Cd1 Mg1 S1 Se1 (P3m1, #156)
functional: HSE06@PBE
calculated direct band gap: 2.327 eV

zinc-blende SiGe, under an applied pressure of 4 GPa
functional: LDA
lattice parameter along the a axis: 5.420 angstrom
calculated density: 4.202 g cm⁻³
mean nearest-neighbour (NN) spacing: 2.347 angstrom

Nb1 O10 Ta3 (Amm2, #38)
functional: PBE
formation energy per atom: -2.78 eV atom⁻¹

As1 Cl1 Ti1 (P3m1, #156)
functional: PET-OMAD-S+D3(BJ) (machine-learned potential)
atomic volume: 18.4 Å3/atom

TiTaSi4 (F222), +2% biaxial strain in the (010) plane
functional: r2SCAN
DOS near E_F (about ±0.2 eV): 0.259 states/eV per atom
⟨σ_∥⟩ (tension positive): 9.156 GPa

As1 Ba1 In1 (P3m1, #156)
functional: PBE
conduction-band effective mass: 0.46 mₑ

Ge2 S1 Se1, two-dimensional (2D) nanosheet
functional: PBEsol
ionization potential (IP): 4.38 eV

4H-Cu (P63/mmc), +1.5% uniaxial strain along [11-20], other dimensions held
functional: LDA
remark: without LO-TO splitting
ω_max(Γ): 269 cm-1

Ru4Pt (P-3m1), -1% biaxial strain in the (0001) plane
functional: PBE
atomic volume: 14.0 Å3/atom

Ag1 Mg4 Ni3 (Cmmm, #65)
functional: PET-OMat-S (machine-learned potential)
atomic volume: 15.1 Å3/atom

germanium monoselenide, two-dimensional (2D) nanosheet, constrained to the GeTe lattice
functional: HSEsol
calculated direct band gap: 1.525 eV

Mo2 S7 Se1 W2 (P3m1, #156)
functional: PBE+D3(BJ)
orientationally averaged effective hole mass (harmonic average): 0.858 mₑ
Hill shear modulus: 47.23 GPa
Hill-averaged Young's modulus: 113.5 GPa
elastic stiffness coefficient c11: 236.6 GPa
elastic stiffness coefficient c12: 51.80 GPa

Mo6IrAu (Pm-3), +1% biaxial strain in the (110) plane
functional: PBE
calculated density: 12.55 g cm⁻³
mean nearest-neighbour (NN) spacing: 2.541 angstrom
longest center-to-vertex distance in the Au coordination polyhedron: 2.842 angstrom
out-of-plane strain normal to (110): -1.175 %

Fe1 La2 O6 Sc1 (P4/mmm, #123), under an applied pressure of 3 GPa
functional: PBE
remark: doubtful
largest local magnetic moment (spin contribution): 2.105 Bohr magnetons

Cd1 Se5 Zn4 (I-4m2, #119), biaxially strained by -1% in the (100) plane
functional: PET-OMAD-S (machine-learned potential)
atomic volume: 23.2 Å3/atom

rhombohedral molybdenum(IV) sulfide, biaxially strained by +0.5% in the (0001) plane
functional: PBE
calculated bandgap energy: 0.75 eV

vanadium mononitride (P63/mmc, #194)
functional: PBE
calculated density: 6.215 g cm⁻³
mean nearest-neighbour (NN) spacing: 2.068 angstrom
lattice parameter along the a axis: 2.750 angstrom
c-axis length: 5.298 angstrom
mean distance d_avg of the 6 nearest atoms from the V site: 2.068 angstrom
measured: VN (Fm-3m): density = 6.1 g/cm³ (given as specific gravity)

Hf1 Nb2 O9 Pb3 (Cmmm, #65), biaxially strained by -1% in the (001) plane
functional: WC
DOS near E_F (about ±0.4 eV): 0.303 states/eV per atom
E(ε) − E(0): 3.350 meV per atom
⟨σ_∥⟩ (tension positive): -4.184 GPa

Mg3As2 (Pn-3m), +1.6% biaxial strain in the (001) plane
functional: PBE0
calculated bandgap energy: 1.94 eV
measured: unstrained Mg3As2 (cubic, Ia-3): band gap = 2.6 eV

R8 Si (R-3), at 5 GPa
functional: EDIP (force field)
wavenumber of the lowest-lying optical phonon at the Brillouin zone centre (negative if imaginary): -71.54 cm-1

GeSi3C3Sn (C2)
functional: PET-OMAD-S (machine-learned potential)
bulk modulus: 146 GPa

Al1 Co7 Mo3 Nb2 (R3m, #160)
functional: PBEsol
formation energy per atom: -0.15 eV atom⁻¹

Fe4Co (Fmmm), +2% uniaxial strain along [010]
functional: MACE-MPA-0 (machine-learned potential)
atomic volume: 11.9 Å3/atom

Bi2IrAlO6 (P4/mmm)
functional: PBEsol+U
DOS near E_F (about ±0.2 eV): 0.267 states/eV per atom

Se1 Te1 Ti1, two-dimensional (2D) nanosheet
functional: PBE
average in-plane Young's modulus of the sheet: 51.00 N/m

As1 Br1 Zn2 (R3m, #160)
functional: LDA
formation energy per atom: -0.39 eV atom⁻¹

Sr2TiRuO6 (I4/m), on the lattice of Sr2ZrRuO6
functional: PBE
DOS near E_F (about ±0.2 eV): 0.257 states/eV per atom
spin polarization near the Fermi level: -90.38 %
largest local magnetic moment (spin contribution): 1.385 Bohr magnetons

Co3 Fe2 Ni2 (I4mm, #107), uniaxially strained by +1.2% along [110]
functional: PET-OMat-S (machine-learned potential)
atomic volume: 11.1 Å3/atom

fluorite-type Al2Cu (Fm-3m, #225), biaxially strained by -1% in the (001) plane
functional: LDA
atomic volume: 15.2 Å3/atom
measured: unstrained Al2Cu (I4/mcm): volume = 14.96 Å³/atom (diffraction)

LaYAl2O6 (P4/mmm), at 7.5 GPa
functional: PBE
atomic volume: 10.3 Å3/atom

Al2B4N3As3 (Amm2), on the lattice of Al2B4N3P3
functional: r2SCAN+rVV10
orientationally averaged effective hole mass (harmonic average): 0.521 mₑ

Ba1 F6 Ga1 Li1 (P312, #149)
functional: PBE0@PBE
calculated direct band gap: 9.182 eV